Ca2As2O7 (space group Imma) by DFT (r2SCAN) => bulk modulus 178 GPa
MgTe (space group P63/mmc) by hybrid DFT (HSE06) => computed minimum direct band gap 2.18 eV; vs measured: MgTe (F-43m): band gap 3.5 eV (quoted in the Experimental column of Table 1)
HfVOsAl (space group F-43m) by DFT (r2SCAN) => heat of formation -0.47 eV per atom
Mn3Co4Ge (space group P4/mmm), (112)-oriented surface by DFT (r2SCAN) => specific surface energy 2.25 J m⁻²
CaCo2AlSi2 (space group Cmmm) by DFT (r2SCAN) => mean atomic volume 14.6 A^3/atom
ZnAlGeN3 (space group P21) by DFT (r2SCAN) => heat of formation -0.76 eV per atom
CuGaP (space group Amm2), no spin by r²SCAN+rVV10 => mean atomic volume 17.1 A^3/atom
Ti7VRu16Ge8 (space group Fm-3m) by DFT (r2SCAN) => largest atomic magnetic moment 1.03 μB, saturation magnetization 0.03 T, absolute DOS spin polarization at E_F 46 %